Calculated properties

DFT-r2SCAN run on Ba₂SrSn₃O₉ (C2/m), lattice fixed to that of Ba₂SrTi₃O₉ finished: computed band gap = 3.38 eV
DFT-HSE06 run on CaGa (Pnma) finished: computed band gap = 0.00 eV
DFT-PBEsol run on ScAu4Sn (F-43m), on the lattice of ScCu4Sn finished: computed band gap = 0.00 eV
HISS run on C40 titanium disilicide (P6₂22), -1% isotropic strain within the (101̄0) plane finished: computed band gap = 0.00 eV [observed: unstrained TiSi2 (Fddd): band gap = 0 eV (a metal, no gap)]
DFT-HSE06 run on Mg2Sc2O5 (P63/mmc) finished: computed band gap = 4.56 eV
DFT-HSE06 run on LiScBi₂O₆ (R3) finished: computed band gap = 2.27 eV
DFT-PBEsol run on KNbO3 (Pm-3m), +1% uniaxial strain along [001], other dimensions held finished: computed band gap = 1.49 eV
SCAN0 run on SiC (silicon carbide) (P3m1), shear strain of +1.5% between the [112̄0] and [0001] directions finished: computed band gap = 3.53 eV [observed: unstrained SiC (α, P63mc): band gap = 3.0 eV (300 K)]
rVV10 run on V2Cr2Al5 (Immm), +1% biaxial strain in the (001) plane finished: computed band gap = 0.00 eV
DSH run on MgVO₃ (Cmcm), (010) plane strained biaxially by -3%, remaining dimensions unchanged finished: computed band gap = 6.96 eV
HSE12s run on Sc4ZrAg5 (P4/mmm) finished: computed band gap = 0.00 eV
DFT-HSE06 run on Ti₇Ga₂O₆ (C2/m) finished: computed band gap = 0.00 eV
DFT-r2SCAN run on ZrNb₃MoN₅ (Imm2) finished: computed band gap = 0.00 eV
r2SCAN+D3(BJ)-ATM run on CaZnV2O7 (C2) finished: computed band gap = 3.11 eV
HISS run on HfCr₃C₂N₂ (C2/m) finished: computed band gap = 0.00 eV
r2SCAN+rVV10 run on AlPO4 (P6422), +2% biaxial strain in the (0001) plane, other dimensions held finished: computed band gap = 5.95 eV [observed: unstrained AlPO4 (phase not stated): optical gap = 8.1 eV]
LAK run on TaTiSi (P6̄2m) finished: computed band gap = 0.00 eV
DFT-HSE06 run on La₄BiS₇ (P4̄m2), at 4 gigapascals finished: computed band gap = 0.00 eV
DFT-PBEsol run on Cd₃Mg₂S₄Se (Imm2) finished: computed band gap = 0.32 eV
PBE0 run on EuHCl (P4/nmm), +0.5% uniaxial strain along [110] finished: computed band gap = 2.71 eV
rev-vdW-DF2 run on HfZrPdS₆ (P1), +1% isotropic strain within the (010) plane finished: computed band gap = 0.57 eV
evGW@r2SCAN run on antifluorite Rb2O (Fm-3m) finished: computed band gap = 3.53 eV
PBEsol+DMFT run on VMnCoNi (Pmmm) finished: computed band gap = 0.00 eV
rev-vdW-DF2 run on GeAs₂ (germanium diarsenide) (Pbam) finished: computed band gap = 0.44 eV [observed: band gap = 1.06 eV (orthorhombic GeAs2 type)]
DFT-PBEsol run on Ba₂CaAu (Pmmn), -1.6% isotropic strain within the (100) plane finished: computed band gap = 0.00 eV
HSE06+D3 run on C₄H₆Cl₁₀Sn₄ (P1̄) finished: computed band gap = 4.10 eV
HSE03 run on Ru₂Al₃ (I4/mmm) finished: computed band gap = 0.00 eV
BEEF-vdW run on Cu2HgSnTe4 (Ama2) finished: computed band gap = 0.00 eV
DFT-HSE06 run on Mg₇Zn (P6̄m2), uniaxial [11̄00] strain of +1%, laterally clamped finished: computed band gap = 0.00 eV
DFT-HSE06 run on Mg₃BN₃ (magnesium boron nitride) (P4/mmm), +0.75% isotropic strain within the (100) plane finished: computed band gap = 1.32 eV
DFT-r2SCAN run on Pd₃In₇ (Im3̄m), ε_[001] = +2.4%, uniaxial finished: computed band gap = 0.00 eV
DFT-PBEsol run on Ag3SbO4 (P-43n) finished: computed band gap = 0.00 eV